DFT results

PBE run on ordered In0.5Ga0.5P0.5As0.5 (R3m) finished: volume per atom = 25.1 A^3/atom
PBEsol+D3(BJ) run on ordered NaPbCl1.5I1.5 (P-4m2), pressure: 2 GPa finished: CBM effective mass = 0.37 m0
PET-MAD-S 1.6 (machine-learned potential) run on ordered Nb0.4Ta0.6 (I4/mmm) finished: lowest optical phonon frequency at Γ (imaginary shown as negative) = 72.44 cm-1
PBEsol run on PtPd4 (R-3m), -1% uniaxial deformation along [0001] finished: cell parameter a = 2.752 Å, cell parameter along the c axis = 33.35 Å, mass density = 14.13 g/cc, ⟨dNN⟩ = 2.727 Å, shortest Pd nearest-neighbour distance = 2.722 Å, largest Pd–ligand distance in the first coordination shell = 2.752 Å
PBE run on Ba2BiTaO6 (C2/m) finished: calculated bandgap = 2.41 eV; vs experimental value: Ba2BiTaO6 (R-3): band gap 3.2 eV (film, 40 nm, optical absorption)
PET-MAD-S 1.6 (machine-learned potential) run on AuInSSe (R3m), pressure: 4 GPa finished: volume per atom = 20.1 A^3/atom
LDA run on AlAsO4 (I-4) finished: volume per atom = 14.5 A^3/atom; vs experimental value: AlAsO4 (P3121): volume 13.66 Å³/atom (diffraction)
PBE run on Mg2Zn (P-6m2) finished: E_f = 0.00 eV per atom